Crystal & Symmetry & Functional & Result & measured \\
\hline
AlGeMn & Pnma, #62 & r²SCAN with spin–orbit coupling & magnetic anisotropy constant 0.35 MJ/m³; magnetic anisotropy energy 0.094 meV per magnetic atom & AlGeMn (P4/nmm): magnetic anisotropy constant 0.97 MJ/m³ (before correction for the dipole–dipole interaction energy, extrapolated to 0 K, by magnetisation measurements, on a single crystal) \\
AlCCoFe₂ & P4/mmm, #123 & r²SCAN with spin–orbit coupling & magnetic anisotropy constant 0.66 MJ/m³; magnetic anisotropy energy 0.074 meV per magnetic atom & - \\
CoGaMnRu & F-43m, #216 & r²SCAN with spin–orbit coupling & magnetic anisotropy constant 1.33 MJ/m³; magnetic anisotropy energy 0.21 meV per magnetic atom & - \\
MnNi₃ & I4/mmm, #139 & r²SCAN with spin–orbit coupling & magnetic anisotropy constant 1.28 MJ/m³; magnetic anisotropy energy 0.090 meV per magnetic atom; magnetic anisotropy field 2.2 T; magnetic hardness parameter 0.86; bound on the energy product 431 kJ/m³ & MnNi3 (L1_2, Pm-3m): magnetic anisotropy constant 0.03 MJ/m³ \\